Simulation summary

Ba2Ru3O8 [C2/m], -2.4% biaxial strain in the (001) plane by r2SCAN meta-GGA → lattice constant a 11.56 Å, lattice constant b 6.199 Å, lattice constant c 5.573 Å, density 6.229 g/cm³, mean distance to the nearest neighbour 2.062 Å, shortest distance from O to its first shell of neighbours 1.941 Å
LuAu2 [P6/mmm, no. 191], +3.6% uniaxial strain along [0001] by r2SCAN meta-GGA → lattice constant a 4.632 Å, lattice constant c 3.393 Å, density 14.98 g/cm³, mean distance to the nearest neighbour 2.839 Å, shortest distance from Au to its first shell of neighbours 2.674 Å, longest distance from Au to its first shell of neighbours 2.674 Å
Y3GaSe2 [Immm, no. 71], at 6 GPa by r2SCAN meta-GGA → lattice constant a 3.910 Å, lattice constant b 5.686 Å, lattice constant c 12.39 Å, density 5.962 g/cm³, mean distance to the nearest neighbour 2.835 Å, shortest distance from Se to its first shell of neighbours 2.841 Å
Fe2Sb3 [R-3c], -1.5% biaxial strain in the (0001) plane by DFT (PBEsol) → lattice constant a 6.265 Å, lattice constant c 16.32 Å, density 8.567 g/cm³, mean distance to the nearest neighbour 2.488 Å, shortest distance from Fe to its first shell of neighbours 2.488 Å, longest distance from Fe to its first shell of neighbours 2.606 Å
Cu3SbSe4 [I-42m], +2% uniaxial strain along [001] by r2SCAN meta-GGA → lattice constant a 5.621 Å, lattice constant c 11.52 Å, density 5.733 g/cm³, mean distance to the nearest neighbour 2.430 Å, shortest distance from Se to its first shell of neighbours 2.403 Å, longest distance from Se to its first shell of neighbours 2.613 Å [observed: unstrained Cu3SbSe4 (I-42m): a = 5.654, c = 11.256 Å (298 K); unstrained Cu3SbSe4 (stannite type, I-42m): density 5.77 g/cm³ (298 K)]
ordered MgS0.25Se0.5Te0.25 [Fmm2, no. 42] by HSE06 hybrid DFT → lattice constant a 8.501 Å, lattice constant b 8.503 Å, lattice constant c 11.92 Å, density 3.198 g/cm³, mean distance to the nearest neighbour 2.533 Å
C4H12I4N2 [P-1, no. 2] by r2SCAN meta-GGA → lattice constant a 6.545 Å, lattice constant b 7.545 Å, lattice constant c 8.280 Å, density 2.970 g/cm³, mean distance to the nearest neighbour 1.368 Å, shortest distance from H to its first shell of neighbours 1.032 Å [observed: a = 6.519, b = 7.495, c = 8.131 Å (single crystal, 295 K, single-crystal X-ray diffraction, on the paper's own axes)]
FeRuN4 [P21212, no. 18] by r2SCAN meta-GGA → lattice constant a 3.936 Å, lattice constant b 4.758 Å, lattice constant c 5.313 Å, density 7.106 g/cm³, mean distance to the nearest neighbour 1.550 Å